Computed values

Crystal & Symmetry & Case & lab value & Method & V/N [A^3/atom] \\
\hline
monoclinic C$_{31}$H$_{19}$N$_{3}$ & Cc & pressure: 3 GPa & C31H19N3 (Cc) at ambient pressure: volume = 10.31 Å³/atom (102 K, diffraction) & r2SCAN+D3(BJ) & 8.5 \\
orthorhombic Au$_{2}$GeO$_{4}$Sr & I222 & uniaxial strain ε = -2% along [010] & - & PET-MAD-S 1.6 (machine-learned potential) & 16.6 \\